{"compound": "Al2TaNbO8", "space_group": "Cm, No. 8", "method": "MS0", "computed widest gap near the Fermi level [eV]": 4.181, "computed gap between filled and empty levels [eV]": 4.181}
{"compound": "TaNbW2", "space_group": "P4/mmm, No. 123", "method": "HSE", "density of states within about 0.4 eV of the Fermi level [states/eV per atom]": 0.660}
{"compound": "YPdZnGe2", "space_group": "I-4m2, No. 119", "system": "copper-on-palladium substitution, 1 in 5", "method": "GGA-PBEsol", "substitution energy [eV]": 1.1}
{"compound": "Ba3MgO", "space_group": "Pm-3m", "system": "Li substituting for Mg, 1 in 8", "method": "HSE", "remark": "doubtful: it includes the strain energy of another functional's geometry", "substitution energy [eV]": 0.2}
{"compound": "Sr2Pd4Sn3As", "space_group": "P-4m2", "system": "neutral Sr interstitial, 30-atom cell, from the pure elements", "method": "GGA-PBEsol", "remark": "doubtful: a label or description may not fit the structure that was computed", "defect formation energy [eV]": 2.2}
{"compound": "NaGeBiTe3", "space_group": "P3m1, No. 156", "system": "(11-20) surface, 8.6 Å film", "method": "HISS", "electron affinity [eV]": 3.5}
{"compound": "FeZnSnO4", "space_group": "Imma, No. 74", "system": "niobium-on-tin substitution, 1 in 4", "method": "r²SCAN", "density of states within about 0.4 eV of the Fermi level [states/eV per atom]": 0.129, "spin polarisation near the Fermi level [%]": -93.78, "net spin moment of the cell [μB]": 15.03, "largest spin moment on one atom [μB]": 3.590}
{"compound": "Y8Ru", "space_group": "P-62m, No. 189", "system": "neutral boron at an interstitial site, 27-atom cell, Y-rich", "method": "GGA-PBEsol", "defect formation energy [eV]": 0.4}
{"compound": "AuInTe2", "space_group": "P21", "method": "PET-MAD-S 1.6+D3(BJ) (machine-learned potential)", "energy of formation [eV per atom]": -0.2}
{"compound": "KCeSiS4", "space_group": "P21, No. 4", "method": "GGA-PBEsol", "lattice constant a [Å]": 6.443, "lattice constant b [Å]": 6.545, "lattice constant c [Å]": 8.660, "β of the conventional cell [°]": 107.6, "measured": "a = 6.52, b = 6.598, c = 8.692 Å (powder diffraction, on the paper's own axes)"}
{"compound": "ScNb2B4", "space_group": "Immm, No. 71", "system": "(010) surface, 5.0 Å film", "method": "r²SCAN", "surface energy [J/m²]": 3.8}
{"compound": "Ge5Si2C", "space_group": "Cmm2, No. 35", "method": "r²SCAN", "lattice constant a [Å]": 7.493, "lattice constant b [Å]": 7.560, "lattice constant c [Å]": 5.322}
{"compound": "Ta4CN3", "space_group": "P-6m2, No. 187", "method": "HSE", "density of states within about 0.4 eV of the Fermi level [states/eV per atom]": 0.288}
{"compound": "YRh2B2C", "space_group": "I4/mmm, No. 139", "method": "HISS+SOC", "density of states within about 0.2 eV of the Fermi level [states/eV per atom]": 0.194}
{"compound": "LiReO3", "space_group": "R3c, No. 161", "system": "(11-20) surface, 7.6 Å film", "method": "r²SCAN", "mean distance to the nearest neighbour [Å]": 1.857, "distance between the film's outermost nuclei [Å]": 7.590, "shortest distance between two atoms [Å]": 1.736}
{"compound": "CuHg2BS4", "space_group": "I-4, No. 82", "system": "silver-on-mercury substitution (site 1 of 2), 1 in 8", "method": "HSE", "computed gap between filled and empty levels [eV]": 0.000}
{"compound": "BaSrRhGe", "space_group": "R3m, No. 160", "system": "(11-20) surface, 4.3 Å film", "method": "r²SCAN", "mean distance to the nearest neighbour [Å]": 2.680, "distance between the film's outermost nuclei [Å]": 2.717, "shortest distance between two atoms [Å]": 2.374}
{"compound": "Ti2MnIr2CoAl2", "space_group": "P-4m2, No. 115", "system": "neutral missing titanium atom, 32-atom cell", "method": "GGA-PBEsol", "density of states within about 0.4 eV of the Fermi level [states/eV per atom]": 0.528, "spin polarisation near the Fermi level [%]": -31.63, "net spin moment of the cell [μB]": 3.643, "largest spin moment on one atom [μB]": 2.332}
{"compound": "Y6AlTe2", "space_group": "P-62m, No. 189", "system": "neutral yttrium interstitial, 27-atom cell", "method": "r²SCAN", "largest shift of a host atom [Å]": 0.785}
{"compound": "Pd2OCl2", "space_group": "I41/amd, No. 141", "system": "nitrogen-on-oxygen substitution, 12.5% N", "method": "r2SCAN+D3(BJ)", "remark": "doubtful: the moment doesn't fit the electron count, so bands are partly filled on this k-mesh", "net spin moment of the cell [μB]": 0.875, "largest spin moment on one atom [μB]": 0.099}
{"compound": "Al2PAs", "space_group": "P1", "system": "Si substituting for As (site 4 of 4), 1 in 8", "method": "r²SCAN", "remark": "doubtful: the moment doesn't fit the electron count, so bands are partly filled on this k-mesh", "computed widest gap near the Fermi level [eV]": 1.380, "computed gap between filled and empty levels [eV]": 0.000}
{"compound": "Pd4Au4Ag", "space_group": "I4/mmm", "method": "r2SCAN+SOC", "density of states within about 0.2 eV of the Fermi level [states/eV per atom]": 0.526}
{"compound": "Rb3K3Cd6As4P2", "space_group": "C2/m, No. 12", "method": "HSE", "energy of formation [eV per atom]": -0.4}
{"compound": "MoRuCoAl9", "space_group": "P1, No. 1", "system": "neutral missing aluminum atom (site 4 of 5), 36-atom cell, from the pure elements", "method": "GGA-PBEsol", "defect formation energy [eV]": 1.3}
{"compound": "NiPt", "space_group": "P3m1", "system": "(11-20) surface, 6.7 Å film", "method": "r²SCAN", "work function [eV]": 4.8}
{"compound": "Hf3Ru2Ir", "space_group": "P4/mmm, No. 123", "method": "PET-OMat-S (machine-learned potential)", "bulk modulus [GPa]": 195}
{"compound": "CrV2MoN4", "space_group": "P3m1, No. 156", "system": "(11-20) surface, 5.5 Å film", "method": "GGA-PBEsol", "computed band gap [eV]": 0.0}
{"compound": "TiPt5", "system": "(100)-oriented slab, about 10 Å thick, with Cu for the outermost Pt", "method": "vdW-DF-cx", "work function [eV]": 3.7}
{"compound": "Y2PdGa7", "space_group": "P-4m2, No. 115", "system": "neutral missing yttrium atom, 30-atom cell, from the pure elements", "method": "MACE-MPA-0 (machine-learned potential)", "defect formation energy [eV]": 2.8}
{"compound": "TiTa2Nb5", "space_group": "I4/mmm, No. 139", "system": "vanadium-on-titanium substitution, 1 in 4", "method": "GGA-PBEsol", "substitution energy [eV]": 0.1}
{"compound": "Cs2SrZn2Se4", "space_group": "C2/m, No. 12", "system": "(110) surface, 12.2 Å film", "method": "HSE", "ionization potential [eV]": 5.5}
{"compound": "TiCoSi4", "space_group": "R-3m, No. 166", "method": "HSE", "density of states within about 0.2 eV of the Fermi level [states/eV per atom]": 0.228}